DFT results

rutile HfO2 [P42/mnm], (001) surface, 6.4 Å film by revPBE -> calculated smallest direct gap 4.327 eV; vs lab value: bulk HfO2 (phase not stated): smallest direct gap = 5.9 eV
BiSi3 [Im-3m] by RPBE (remark: doubtful: it includes the strain energy of another functional's geometry) -> energy of mixing from Si and Bi in the Pm-3m structure 301.6 meV/atom
S2Sb2Se [Pnma] by PBE+D3(BJ) -> mean distance from S to its nearest neighbour 2.541 Å
O5WZr [Cc] by DFT-LDA -> lattice constant a 13.14 Å, lattice constant b 4.812 Å, lattice constant c 5.525 Å, density 7.117 g/cm³, mean distance to the nearest neighbour 1.859 Å, β of the conventional cell 108.5 °
N2TaW [Pmm2], neutral tantalum monovacancy (VTa), 32-atom simulation cell by r²SCAN+rVV10 -> density of states within about 0.4 eV of the Fermi level 0.259 states/eV per atom
rhombohedral graphite (carbon) [R-3m], neutral vacancy (VC), 32-site supercell, all Δμ = 0 relative to the elemental phases by SCC-DFTB+LJ (tight binding) (remark: doubtful: it includes the strain energy of another functional's geometry) -> defect formation energy 8.22 eV; vs lab value: C (graphite, P63/mmc): vacancy formation energy = 7 eV (experimental estimate)
Hg3Mg3S5Se [P31m] by MACE-MPA-0 (machine-learned potential) -> bulk modulus 50 GPa
S4SnTi [F222] by PBE0 -> calculated band gap 1.98 eV
alpha-aluminum, (001) slab, 10.0 Å thick film by PET-OMat-S (machine-learned potential) -> surface energy 0.90 J/m2; vs lab value: Al (Fm-3m): mean surface energy = 1.08 J/m² (polycrystal)
Ge3C [R3m], (11-20) surface, 7.3 Å film by r²SCAN (remark: doubtful: it includes the strain energy of another functional's geometry) -> surface energy 0.78 J/m2
CuS3Sc3Te2 [P-62m] by HSEsol -> calculated band gap 1.67 eV
strontium sulfide, (001)-oriented film, film thickness ~12 Å by GGA-PBE -> electron affinity 2.01 eV
STeZn2 [R3m], (11-20) slab, 6.2 Å thick film by HSE06@PBE -> ionization energy 6.13 eV
2H-tin disulfide [P-3m1], ultrathin sheet, 1 monolayer by PBE+D3 -> electron affinity 5.59 eV; vs lab value: SnS2 (P-3m1): electron affinity = 4.24 eV
BiCu [P63/mmc], (10-10) slab, 11.3 Å thick film by PBE+D3(BJ) (remark: doubtful: it includes the strain energy of another functional's geometry) -> surface energy 1.01 J/m2
AuCuSb2, (10-10) film, about 11 Å thick, with Pb for the outermost Sb by GGA-PBEsol -> calculated band gap 0.00 eV
Co4Ge3Si [R3], substitutional gallium on the silicon site (GaSi), 1 in every 4 substituted by DFT-LDA (remark: doubtful: it includes the strain energy of another functional's geometry) -> substitution energy 0.44 eV
PdPtSi [I-4m2], (100) slab, 12.1 Å thick film by DFT-LDA -> work function 5.27 eV
D023 zirconium trialuminide, substitutional zinc on the aluminum site (ZnAl) (site 2 of 3), with 8.33% zinc by GGA-PBEsol -> density of states within about 0.4 eV of the Fermi level 0.276 states/eV per atom
Co4Ni2Rh [R3m], (11-20) slab, 3.8 Å thick film by GGA-PBE -> work function 4.42 eV
wurtzite indium phosphide [P63mc] by HSE03 -> calculated band gap 1.15 eV; vs lab value: InP (P63mc): band gap = 1.42 eV (nanostructure, 300 K, photoluminescence)
GeSiW [Ibam], (100) slab, 8.0 Å thick film by DFT-LDA -> density of states within about 0.2 eV of the Fermi level 0.659 states/eV per atom
SnO, sheet by HSE -> calculated band gap 3.98 eV
AgTh2 [I4/mcm] by PET-MAD-S 1.6 (machine-learned potential) -> shear modulus (Hill average) 24.71 GPa, Young's modulus (Hill average) 66.52 GPa, elastic constant C11 106.5 GPa, elastic constant C12 61.74 GPa, elastic constant C13 47.11 GPa, elastic constant C33 123.0 GPa
orthorhombic dimolybdenum carbide, (010) slab, 9.0 Å thick film by DFT-LDA -> work function 4.47 eV; vs lab value: Mo2C (phase not stated): work function = 4.74 eV
ThRu2Ge2 [I4/mmm] by PET-OMat-S (machine-learned potential) -> bulk modulus 155 GPa
BiK3O3 [P213], substitutional lead on the bismuth site (PbBi), 1 in every 4 substituted by mBJ -> net spin moment of the cell 1 μB, largest spin moment on one atom 0.256 μB
Al3AsSb2 [Cm], neutral aluminum monovacancy (VAl) (next to 1 As and 3 Sb), 30-atom simulation cell by PBE0 (remark: doubtful) -> calculated widest gap near the Fermi level 0.816 eV
Co, (0001) film, about 14 Å thick, with Fe for the outermost Co by r²SCAN -> work function 4.86 eV
Sr-122 [I4/mmm] by GGA-PBE (remark: doubtful) -> density of states within about 0.4 eV of the Fermi level 0.747 states/eV per atom
zinc-blende indium antimonide [F-43m], (110) slab, 7.0 Å thick film by HSE06+D3(BJ) -> electron affinity 4.11 eV; vs lab value: electron affinity = 4.59 eV (single crystal, (110) face, photoelectric threshold minus gap)
W2S3Se [Cm], sheet, 1 layer by GGA-PBEsol -> hole mass (harmonic mean over directions) 0.447 m_e